Calculated properties

Measurements on RbPb2Br5 (I4/mcm) find a = 8.43, c = 14.5 Å (K3_4). r2SCAN+D3 gives RbPb2Br5 (I4/mcm) a lattice constant a of 8.416 Å and a lattice constant c of 14.500 Å.
In experiments on InSb2S4Cl (C2/m), a = 19.877, b = 3.852, c = 11.484 Å (293 K, X-ray diffraction, on the paper's own axes). PBE predicts that InSb2S4Cl (C2/m) has a lattice constant a of 20.552 Å, a lattice constant b of 3.896 Å, a lattice constant c of 12.002 Å and a cell angle β of 120.04 degrees.
BLYP gives AsSeI (P21/c) (remark: it relaxed far from the starting structure) a lattice constant a of 13.424 Å, a lattice constant b of 5.060 Å, a lattice constant c of 21.332 Å and a cell angle β of 145.84 degrees.
As measured, YbCl2 (Pbca) has a = 6.7, b = 13.18, c = 6.96 Å (diffraction, on the paper's own axes). optB86b-vdW gives YbCl2 (Pbca) a lattice constant a of 6.604 Å, a lattice constant b of 12.831 Å and a lattice constant c of 6.894 Å.
RPBE predicts that TlAsSe2 (P21/c) (remark: it relaxed far from the starting structure) has a lattice constant a of 6.779 Å, a lattice constant b of 30.912 Å, a lattice constant c of 13.623 Å and a cell angle β of 111.75 degrees.
In experiments on VAgCs2S4 (Fddd), a = 5.846, b = 13.943, c = 24.241 Å (on the paper's own axes). rVV10 gives VAgCs2S4 (Fddd) a lattice constant a of 5.873 Å, a lattice constant b of 13.961 Å and a lattice constant c of 23.930 Å.
Experimentally, EuF2 (Fm-3m) has a = 5.84 Å (CaF2 type). LAK predicts that EuF2 (Fm-3m) has a lattice constant a of 5.835 Å.
In the lab, Cr2GeC (P63/mmc) shows a = 2.95, c = 12.08 Å (MAX phase). r2SCAN0 predicts that Cr2GeC MAX phase (P63/mmc) has a lattice constant a of 3.026 Å and a lattice constant c of 12.525 Å.
In experiments on Hg3Cs2S4 (Ibam), a = 6.278, b = 11.601, c = 14.431 Å (293 K, diffraction, on the paper's own axes). optB88-vdW gives Hg3Cs2S4 (Ibam) a lattice constant a of 6.325 Å, a lattice constant b of 11.823 Å and a lattice constant c of 14.405 Å.
When BeO (P63mc) is measured, a = 2.698, c = 4.377 Å (alpha, 298 K). r2SCAN+D3 predicts that wurtzite BeO (P63mc) has a lattice constant a of 2.681 Å and a lattice constant c of 4.354 Å.
When SnMnNi2 (Fm-3m) is measured, a = 6.052 Å (L2_1). PBE gives full-Heusler SnMnNi2 a lattice constant a of 6.058 Å.
When Pt2Nd (Fd-3m) is measured, a = 7.694 Å (diffraction). revPBE+D3 predicts that Pt2Nd (Fd-3m) has a lattice constant a of 7.684 Å.
Measurements on V2Ta (Fd-3m) find a = 7.16 Å (MgCu2 type, neutron diffraction). HSEsol gives C15 V2Ta (Fd-3m) a lattice constant a of 7.022 Å.
Experiment gives MgLiPO4 (Pnma) a = 10.147, b = 5.909, c = 4.692 Å (diffraction, on the paper's own axes). HSE06 predicts that olivine-type MgLiPO4 has a lattice constant a of 10.145 Å, a lattice constant b of 5.903 Å and a lattice constant c of 4.681 Å.
r2SCAN gives Pb2O3 (P21/c) a lattice constant a of 7.603 Å, a lattice constant b of 5.678 Å, a lattice constant c of 7.883 Å and a cell angle β of 113.00 degrees.
As measured, FeTbO3 (Pnma) has a = 5.598, b = 7.642, c = 5.329 Å (powder XRD, on the paper's own axes). r2SCAN+rVV10 gives orthorhombic perovskite FeTbO3 a lattice constant a of 5.597 Å, a lattice constant b of 7.581 Å and a lattice constant c of 5.263 Å.
HSE06+D3 gives CaTe2O5 (P21/c) a lattice constant a of 9.313 Å, a lattice constant b of 5.606 Å, a lattice constant c of 10.944 Å and a cell angle β of 115.24 degrees.
As measured, PtTe (R-3m) has a = 3.963, c = 19.983 Å (ZrCl type, monoclinic structure described in idealised rhombohedral symmetry, hexagonal axes). r2SCAN+rVV10 gives PtTe (R-3m) a lattice constant a of 3.964 Å and a lattice constant c of 20.212 Å.
When Pt3Y (Pm-3m) is measured, a = 4.075 Å (ordered Cu3Au type). BEEF-vdW gives L12 Pt3Y a lattice constant a of 4.152 Å.
As measured, Ba3V2O8 (R-3m) has a = 5.791, c = 21.321 Å (diffraction). vdW-DF3-opt2 predicts that Ba3V2O8 (R-3m) has a lattice constant a of 5.761 Å and a lattice constant c of 21.302 Å.
Experiment gives SiS2 (Ibam) a = 5.564 Å (structure determination, on the paper's own axes). vdW-DF-cx gives orthorhombic SiS2 (Ibam) a lattice constant a of 5.528 Å, a lattice constant b of 9.486 Å and a lattice constant c of 5.552 Å.
Measurements on CrO2 (P42/mnm) find a = 4.422, c = 2.918 Å (tetragonal). r2SCAN+D3 predicts that rutile CrO2 (P42/mnm) has a lattice constant a of 4.393 Å and a lattice constant c of 2.908 Å.
When ZnEu2Ge2OS6 (P-421m) is measured, a = 9.397, c = 6.159 Å (powder XRD). RPBE predicts that ZnEu2Ge2OS6 (P-421m) has a lattice constant a of 9.593 Å and a lattice constant c of 6.294 Å.
Experiment gives Al2FeO4 (Fd-3m) a = 8.157 Å (spinel, 8% Fe on B site, X-ray diffraction). HSE06 gives Al2FeO4 (Fd-3m) a lattice constant a of 8.139 Å.